Calculations on SnSiO4 (Cmmm) (-0.5% uniaxial strain along [001]) with HSE06@PBE yield a theoretical energy band gap of 3.69 eV.

Calculations on Hf1 O6 Sr2 Ti1 (Amm2, #38) with GGA-PBEsol yield a formation energy of -3.37 eV/atom.

Calculations on dhcp Pd (P63/mmc) with EAM (force field) yield a volume of 14.8 Å3/atom. Experiment gives Pd (Fm-3m) a volume of 14.71 Å³/atom (diffraction).

Calculations on Ag2 K1 P1 S4 (I-42m, #121) (+3% isotropic strain within the (100) plane) with PET-MAD-S 1.6 (machine-learned potential) yield a volume of 23.3 Å3/atom. When unstrained Ag2 K1 P1 S4 (I-42m) is measured, the volume is 22.56 Å³/atom (diffraction).